First-principles data

* CaZrHf2O7 (C2), -1% biaxial strain in the (001) plane: HSE06 hybrid DFT lattice parameter along the a axis 6.748 Å, unit-cell edge length b 9.176 Å, lattice parameter c 5.510 Å, ρ 5.920 g/cc, mean nearest-neighbor separation 1.996 Å, shortest O nearest-neighbour distance 1.937 Å
* Al4BAs5 (R3m): PET-OMAD-S (machine-learned potential) elastic stiffness constant C44 35.84 GPa, ν_VRH 0.275, Vickers hardness (empirical model) 6.010 GPa, longitudinal sound velocity vl (polycrystalline) 5.743 km s⁻¹, transverse sound velocity vt of the polycrystalline aggregate 3.199 km s⁻¹, θD from the mean sound velocity 384.0 K
* Ga2AlB2P5 (R3m): HSE06 hybrid DFT computed minimum direct band gap 1.616 eV, hole eff. mass (directional harmonic avg.) 0.301 m_0
* Ta2Fe3Mn (R-3m): HSEsol computed bandgap 0.00 eV
* CGeSi4 (P3m1): r2SCAN meta-GGA E_form 0.29 eV/atom
* InGaN2 (P-4m2): mBJ computed minimum direct band gap 1.383 eV; vs measured: In0.5Ga0.5N (alloy, wurtzite, P63mc): band gap 1.75 eV (film, 295 K, optical absorption)
* Ca3CoO6 (C2/m): HSE06 hybrid DFT net magnetization 0.30 μB per atom
* InGa2SbAs2 (Imm2): DFT (PBEsol) E_form -0.17 eV/atom
* HgTl2ClF (I-4m2): PET-MAD-S 1.6 (machine-learned potential) (remark: doubtful: the cell and its end members may not have kept one structure) formation energy referenced to the I4/mmm phases of HgTl2F2 and HgTl2Cl2 100.8 meV atom⁻¹
* CdSiF6 (R-3): DFT-LDA (remark: doubtful: it includes the strain energy of another functional's geometry) E_form -3.03 eV/atom
* RbCaH2F (P4/mmm): r2SCAN+D4 effective mass of electrons 0.50 m_0
* HfMoGe (Pnma), +1.5% axial strain in the [010] direction: r2SCAN meta-GGA V/N 17.2 Å^3/atom
* CdV2O6 (cadmium metavanadate) (Amm2), cell parameters taken from ZnV2O6: HSE06 hybrid DFT mean nearest-neighbor separation 1.733 Å, average Cd-site bond length (5 nearest neighbors) 2.108 Å
* FeSi-type RuGe, -1% axial strain in the [001] direction: DFT (PBEsol) V/N 14.0 Å^3/atom
* NaRb2TlF6 (R-3), -2.25% (0001) biaxial strain, out-of-plane dimension fixed: TM elastic strain energy 7.673 meV atom⁻¹, mean in-plane stress σ∥ (positive = tensile) -2.636 GPa
* Zn2HfTiO6 (R3): N12 V/N 10.7 Å^3/atom